Computed values

* ordered W$_{0.5}$Mo$_{0.5}$S$_{1.5}$Se$_{0.5}$, nanosheet, -1.6% in-plane uniaxial strain perpendicular to the shortest lattice vector: GFN1-xTB (tight binding) calculated band gap 1.84 eV
* FeCoMnNi (Pmmm), in the FeCoPdNi lattice: WC calculated band gap 0.00 eV
* CoNbS$_4$, nanosheet: HSE calculated band gap 1.20 eV
* α-nickel(II) sulfide (P6$_3$/mmc): LDA+SOC calculated band gap 0.00 eV; vs lab value: band gap = 0.15 eV (hexagonal NiAs-type, low-temperature phase, single crystal, optical reflectivity)
* GaS, sheet, +2.4% biaxial strain in its plane: RPBE calculated band gap 1.53 eV
* hexagonal barium titanate (P6$_3$/mmc), uniaxial strain ∥ [0001]: +2%: HSE calculated band gap 3.33 eV; vs lab value: unstrained BaTiO3 (perovskite, P4mm): band gap = 3.3 eV (approximate)
* LiBiO$_2$ (R$\bar{3}$m): HSE06@PBE calculated band gap 2.15 eV
* indium monosulfide, nanosheet, in the InSe lattice: HSE06@PBE calculated band gap 2.00 eV
* ordered In$_{0.25}$Ga$_{0.75}$As (P$\bar{4}$3m): r²SCAN calculated band gap 0.53 eV; vs lab value: In0.25Ga0.75As (alloy, F-43m): band gap = 1.18 eV (film, strained on GaAs, optical measurement)
* ordered Ga$_{0.25}$Al$_{0.75}$P (Cm): PBE0 calculated band gap 2.96 eV
* ordered ZnSi$_{0.5}$Ge$_{0.5}$Sb$_2$ (Pc): LDA calculated band gap 0.00 eV
* Ba2BiTaO6 (R-3), +2% uniaxial strain along [0001]: GGA-PBE calculated band gap 2.52 eV; vs lab value: Ba2BiTaO6 (R-3): band gap = 3.2 eV (film, 40 nm, optical absorption)
* zinc-blende ZnTe: GW (G0W0 from PBE) calculated band gap 2.24 eV; vs lab value: band gap = 2.26 eV
* Fe$_2$GaO$_4$ (Imma), (100) in-plane biaxial strain of +1%: WC calculated band gap 0.00 eV
* Al$_3$P$_2$As (P3m1): r²SCAN calculated band gap 1.67 eV
* NbMnSi (P$\bar{6}$2m), (0001) in-plane biaxial strain of +3%: GGA-PBEsol calculated band gap 0.00 eV